DFT results

Calculations on the yttrium silver sulfide YAgS₂ (P3m1, No. 156) with PBEsol yield a cell volume per atom of 22.3 Å^3/atom. Calculations on Li₃Ta₂NbCo₃Al₃ (Imm2, No. 44) with PBEsol yield a cell volume per atom of 12.8 Å^3/atom. Calculations on CaZn₂Al₂ intermetallic (I4/mmm, No. 139) with MACE-MPA-0 (machine-learned potential) yield a cell volume per atom of 19.4 Å^3/atom. With PBEsol, we obtain for the hafnium copper silver germanide Hf₂CuAgGe₄ (P-4m2, No. 115) a cell volume per atom of 16.6 Å^3/atom. With PET-OMAD-S (machine-learned potential), we obtain for Sc4HfCu5 (P4/mmm) a cell volume per atom of 16.5 Å^3/atom. With revM06, we obtain for SrGeH₆ (R-3m, No. 166) a cell volume per atom of 10.6 Å^3/atom. Calculations on Zr₂MoCu intermetallic (P4/mmm, No. 123) with PBEsol yield a cell volume per atom of 17.4 Å^3/atom. Calculations on Mo4Mn5CrFe2 (C2/m) with PBEsol yield a cell volume per atom of 12.0 Å^3/atom. With MACE-MPA-0 (machine-learned potential), we obtain for Sr2PbSn3Se9 (C2) a cell volume per atom of 32.4 Å^3/atom. Calculations on AgGa2AsSeS (C2221) with PBEsol yield a cell volume per atom of 22.7 Å^3/atom. With PBEsol, we obtain for ScAuSnS₂Se (Cmcm, No. 63) a cell volume per atom of 22.4 Å^3/atom. Calculations on TaTe₄Cl (C2/c, No. 15) with r2SCAN+D3(BJ) yield a cell volume per atom of 29.1 Å^3/atom. With MACE-MPA-0 (machine-learned potential), we obtain for FeCo₃Ni₂ intermetallic (P-1, No. 2) a cell volume per atom of 11.1 Å^3/atom. With PBEsol, we obtain for the zirconium tantalum cobalt silicide ZrTaCoSi₂ (I-4m2, No. 119) a cell volume per atom of 15.5 Å^3/atom. With r²SCAN, we obtain for the sodium actinium telluride NaAcTe₂ (R-3m, No. 166) a cell volume per atom of 37.1 Å^3/atom. With SG4, we obtain for Mg₂Zr₂Cd intermetallic (I4/mmm, No. 139) a cell volume per atom of 21.4 Å^3/atom. In experiments on Zr2Se (Pnnm), the volume is 19.91 Å³/atom (diffraction). With PET-OMAD-S (machine-learned potential), we obtain for the zirconium selenide Zr₂Se (Cmcm, No. 63) a cell volume per atom of 21.1 Å^3/atom. Calculations on MgPb₂SSe₂ (Imm2, No. 44) with PBEsol yield a cell volume per atom of 24.9 Å^3/atom. With r²SCAN, we obtain for BaRhSbF (P4/nmm, No. 129) a cell volume per atom of 22.9 Å^3/atom. Calculations on Rb3TcO4 (I-42m) with PBEsol yield a cell volume per atom of 20.7 Å^3/atom. With PBEsol, we obtain for Ni₇LiCu₄ intermetallic (Pmm2, No. 25) a cell volume per atom of 10.7 Å^3/atom. Calculations on Ta₃MoIr₈Co₄ intermetallic (Cm, No. 8) with MACE-MPA-0 (machine-learned potential) yield a cell volume per atom of 14.1 Å^3/atom. In the lab, CaTiF6 (R-3m) shows a volume of 16.99 Å³/atom (diffraction). With PET-MAD-S 1.6 (machine-learned potential), we obtain for CaTiF6 (Fm-3m) a cell volume per atom of 17.5 Å^3/atom. With LDA, we obtain for Li2SnF6 (P42/mnm) a cell volume per atom of 10.7 Å^3/atom. With r2SCAN+D3(BJ), we obtain for Ti2Mo3S10 (Cm) a cell volume per atom of 18.1 Å^3/atom. With PBEsol, we obtain for the strontium ruthenium carbide Sr₃RuC₄ (C2/m, No. 12) a cell volume per atom of 18.0 Å^3/atom. With PBEsol, we obtain for the strontium bismuth oxide Sr₄Bi₂O (I4mm, No. 107) a cell volume per atom of 30.9 Å^3/atom. Calculations on ordered InP₀.₄Sb₀.₆ (Immm, No. 71) with SevenNet-l3i5 (machine-learned potential) yield a cell volume per atom of 25.8 Å^3/atom. With r²SCAN, we obtain for the rubidium selenide RbSe₃ (P-1, No. 2) a cell volume per atom of 33.6 Å^3/atom. With PBEsol, we obtain for MgZrZn2 (Fm-3m) a cell volume per atom of 17.1 Å^3/atom. Calculations on K₂CuAgHf₂S₆ (Amm2, No. 38) with HSE06 yield a cell volume per atom of 22.2 Å^3/atom. Calculations on K₂Pb₂AsSb (P3m1, No. 156) with PBEsol yield a cell volume per atom of 34.9 Å^3/atom.